| compound | space group | system | functional | remark | result | lab value |
|---|---|---|---|---|---|---|
| monoclinic Mo6C5 | C2/m, #12 | - | PBE | - | lattice constant a 5.362 Å; length of lattice vector b 9.344 Å; c 5.319 Å; calculated density 8.414 g/cm3; mean nearest-neighbour (NN) spacing 2.079 Å; conventional-cell β 109.7 deg | - |
| BaTl2 | P63/mmc | - | PBEsol | - | cell volume per atom 33 Å3/atom | - |
| wurtzite SiC | - | phosphorus substituting for silicon, under -0.75% of biaxial strain in the (0001) plane, 1 in 18 | PBEsol | doubtful: the moment doesn't fit the electron count, so bands are partly filled on this k-mesh | total spin moment per cell 0.608 μB; largest on-site spin moment 0.023 μB | - |
| Mg3H2Cl4 | I4/mmm | (100) surface, 3.6 Å film | PBEsol | - | electron affinity (EA) 3.1 eV | - |
| rhombohedral AuGaPAs | R3m, #160 | - | PET-OMAD-S (machine-learned potential) | - | cell volume per atom 22 Å3/atom | - |
| AuGaAl | - | (110)-oriented film, about 11 Å thick, with Sn for the outermost Al | PBEsol | - | vacuum work function 4.4 eV | - |
| orthorhombic PdSi | - | - | PET-MAD-S 1.6 (machine-learned potential) | - | formation energy -0.5 eV atom⁻¹ | formation enthalpy -0.28 eV/atom |
| β-NaFeO2-type MgSiN2 | - | neutral nitrogen vacancy (site 2 of 2), 32-atom cell, from the pure elements | PBEsol | doubtful | formation energy 5.5 eV | - |
| trigonal ordered InAs0.5Sb0.5 | P3m1, #156 | - | r²SCAN | doubtful: it includes the strain energy of another functional's geometry | formation energy -0.3 eV atom⁻¹ | - |
| tetragonal GaPO4 | I-4, #82 | (100)-oriented surface, 10.0 Å film | LDA | doubtful: it includes the strain energy of another functional's geometry | surface energy σ 1.0 J m⁻² | - |
| orthorhombic Si2CO6 | C222, #21 | - | MACE-MPA-0 (machine-learned potential) | - | largest normal-mode wavenumber at the simulation cell's Brillouin-zone center 1206 cm-1 | - |
| monoclinic ordered Hf0.4Zr0.6N | C2/m, #12 | neutral zirconium vacancy (site 1 of 2), 30-atom cell | revTPSS | - | DOS near E_F (about ±0.4 eV) 0.253 states/eV per atom | - |
| rock-salt MgS | Fm-3m | (001) surface, 15.5 Å film | PBE | - | IP 5.5 eV | - |
| rock-salt SnSe | Fm-3m | (110) surface, 18.9 Å film | PBEsol | - | surface energy σ 0.4 J m⁻² | - |
| tetragonal LaCuOTe | P4/nmm, #129 | (100)-oriented surface, 6.3 Å film | PBE | - | surface energy σ 0.6 J m⁻² | - |
| Cu3Au-type TiPt3 | - | (111)-oriented surface, 11.3 Å film | PBEsol | - | vacuum work function 5.3 eV | work function 5.02 eV (single crystal, (111) face, ultraviolet photoelectron spectroscopy) |
| orthorhombic ordered BeCdSe1.5Te0.5 | Pmm2, #25 | - | SevenNet-l3i5 (machine-learned potential) | - | cell volume per atom 25 Å3/atom | - |
| rhombohedral Hf2Zr2C3N | R-3m, #166 | - | PET-OMat-S (machine-learned potential) | without LO-TO splitting | highest Γ-point phonon frequency 670 cm-1 | - |
| orthorhombic ordered Ta0.5Nb0.5C | Pmm2, #25 | neutral niobium vacancy, 32-atom cell | PBEsol | - | average nearest-neighbor outward relaxation at the defect site 0.187 Å; maximum host-atom displacement 0.214 Å | - |
| fluorite CdF2 | Fm-3m | (111) surface, 6.3 Å film | PBE | - | surface energy σ 0.3 J m⁻² | - |
| monoclinic ordered Sn0.5Ge0.5Se0.5Te0.5 | Pm, #6 | freestanding sheet, 1 layer | LDA | doubtful | cleavage energy E_cl 0.5 J m⁻² | - |
| WMoN2 | P3m1 | - | PBEsol | - | DOS near E_F (about ±0.2 eV) 0.643 states/eV per atom; mean Fermi speed 3.738 10⁵ m/s; Hill shear modulus 77.42 GPa; aggregate Young's modulus Y (VRH) 213.9 GPa; elastic constant C11 373.8 GPa; elastic constant C12 208.5 GPa | - |
| triclinic Ge5Si9 | P1, #1 | - | PBEsol | - | computed widest band gap in the vicinity of the Fermi level 0.443 eV; computed electronic gap between occupied and empty levels 0.443 eV | - |
| hexagonal GaN | - | (10-10)-oriented surface, 5.6 Å film | PBE | - | electron affinity (EA) 3.9 eV | electron affinity 4.06 eV ((10-10) face, scanning tunnelling spectroscopy in vacuum) |